Computed values

## calcite-type VBO3 in R-3c
HSEsol results
a: 4.580 Å
lattice parameter c: 14.398 Å
experiment: a = 4.573, c = 14.32 Å (diffraction)

## Zn2EuP2 in No. 164
r2SCAN+D4 results
a: 4.044 Å
lattice parameter c: 6.857 Å
experiment: a = 4.087, c = 7.007 Å (300 K, powder XRD)

## HfB2O5 in P21/c
r²SCAN results
a: 4.379 Å
lattice parameter b: 6.898 Å
lattice parameter c: 8.967 Å
beta: 90.70 degrees
experiment: a = 4.384, b = 6.905, c = 8.973 Å (X-ray diffraction, on the paper's own axes)

## D023 Al3Zr in No. 139
vdW-DF-cx results
a: 3.998 Å
lattice parameter c: 17.231 Å
experiment: a = 4.01, c = 17.3 Å (D0_23)

## Re4Si7 in Cm
optB86b-vdW results
a: 23.228 Å
lattice parameter b: 3.153 Å
lattice parameter c: 8.323 Å
beta: 92.83 degrees

## PrH2 in No. 225
HSEsol results
a: 5.506 Å
experiment: a = 5.515 Å (face-centred cubic)

## AuSe in C2/m
OFR2 results
a: 8.376 Å
lattice parameter b: 3.691 Å
lattice parameter c: 6.346 Å
beta: 106.33 degrees
experiment: a = 8.355, b = 3.663, c = 6.262 Å (X-ray diffraction, on the paper's own axes)

## beta-pyrochlore Os2CsO6
revPBE+D3 results
a: 10.222 Å
experiment: a = 10.149 Å (β-pyrochlore)

## pyrophanite (MnTiO3) in R-3
r2SCAN+D4 results
a: 5.107 Å
lattice parameter c: 14.163 Å
experiment: a = 5.155, c = 14.18 Å (pyrophanite, ilmenite type, 298 K, X-ray diffraction)

## rock-salt NaF in No. 225
rVV10 results
a: 4.634 Å
experiment: a = 4.62 Å (298 K)

## rock-salt LaSb in Fm-3m
vdW-DF-cx results
a: 6.466 Å
experiment: a = 6.488 Å (NaCl type)

## antifluorite Li2Te in No. 225
r²SCAN results
a: 6.512 Å
experiment: a = 6.517 Å

## Cu3Ba2O4Cl2 in No. 139
revTPSS results
a: 5.508 Å
lattice parameter c: 14.184 Å
experiment: a = 5.517, c = 13.808 Å (diffraction)

## MgBr2 in No. 164
GGA-PBEsol results
a: 3.818 Å
lattice parameter c: 6.606 Å
experiment: a = 3.82 Å (CdI2 type)

## Ba4Ge3S9Cl2 in No. 173
r2SCAN+D4 results
a: 9.826 Å
lattice parameter c: 12.092 Å
experiment: a = 9.82, c = 12.054 Å (293 K, diffraction)

## double perovskite TaYbBa2O6
BLYP results
a: 8.559 Å
experiment: a = 8.39 Å (diffraction)

## rock-salt SnTe in No. 225
vdW-DF2 results
a: 6.672 Å
experiment: a = 6.33 Å (rock-salt, 300 K)

## antifluorite Na2Te
rev-vdW-DF2 results
a: 7.282 Å
experiment: a = 7.31 Å (fluorite, X-ray diffraction)

## β′-ZnCu
BLYP results
a: 3.029 Å
experiment: a = 2.95 Å (β' (β-brass), CsCl type, 298 K)

## Ba2B6O13H4 in No. 4
r2SCANh results
a: 6.826 Å
lattice parameter b: 8.703 Å
lattice parameter c: 8.461 Å
beta: 100.68 degrees

## rutile MgF2 in P42/mnm
HSE06 results
a: 4.640 Å
lattice parameter c: 3.055 Å
experiment: a = 4.621 Å (tetragonal)

## YCu2 in Imma
vdW-DF-cx results
a: 4.251 Å
lattice parameter b: 6.739 Å
lattice parameter c: 7.256 Å
experiment: a = 4.308, b = 6.891, c = 7.303 Å (diffraction, on the paper's own axes)

## trirutile-type Ta2NiO6
revTPSS results
a: 4.750 Å
lattice parameter c: 9.061 Å
experiment: a = 4.7, c = 9.1 Å (trirutile)

## VCl3 in No. 148
HSE06 results
a: 6.147 Å
lattice parameter c: 20.209 Å
experiment: a = 6.01, c = 17.34 Å (single crystal)